Simulation summary

Formula & Space group & System & Functional & Result & measured \\
\hline
ordered Hf$_{0.5}$Zr$_{0.5}$ & P$\bar{6}$m2, hexagonal & -3% biaxial strain in the (0001) plane & PBEsol & density of states within about 0.2 eV of the Fermi energy 1.028 states/eV per atom; mean magnitude of the group velocity on the Fermi surface 3.169 10⁵ m/s; strain-induced change in total energy 23.29 meV atom⁻¹; mean in-plane stress (negative in compression) -5.618 GPa & - \\
HfWO$_{5}$ & Pmn2$_{1}$, orthorhombic & -1% biaxial strain in the (100) plane & PBE & electron effective mass m* 0.72 m_e & - \\
GeZn$_{6}$O$_{7}$ & C2/m, monoclinic & - & LDA & electron effective mass m* 0.37 m_e & - \\
TaVO$_{5}$ & P2$_{1}$/m, monoclinic & at 3 GPa & PBEsol & volume per atom 12.6 A^3/atom & TaVO5 (Pnma) at ambient pressure: volume 16.19 Å³/atom (diffraction) \\
Hg4SSeTe2 & R3m & on the lattice of Cd4SSeTe2 & PBE & theoretical band gap 0.00 eV & - \\
BaTiO3 & Amm2 & +1% biaxial strain in the (001) plane & GW (G0W0 from PBE) & theoretical minimum direct band gap 3.983 eV & unstrained BaTiO3 (tetragonal, P4mm): smallest direct gap 3.13 eV (single crystal, 298 K, from k^2 extrapolation, optical absorption edge) \\
Cd$_{2}$MnZnTe$_{4}$ & Cm, monoclinic & - & PBEsol & volume per atom 31.5 A^3/atom & - \\
Cu3In & P-3m1 & - & PBEsol & theoretical band gap 0.00 eV & - \\